Q: What does r2SCAN+U give for La2NiTiO6 [P21/c, No. 14]?
A: The maximum integrated spin magnetization within an atomic sphere is 1.69 μ_B and the altermagnetic stabilisation energy, min E_other − min EAM is -5.6 meV per magnetic atom.
Experimentally, it has an ordered moment of 2.05 μB (for Ni, 1.5 K, neutron powder diffraction).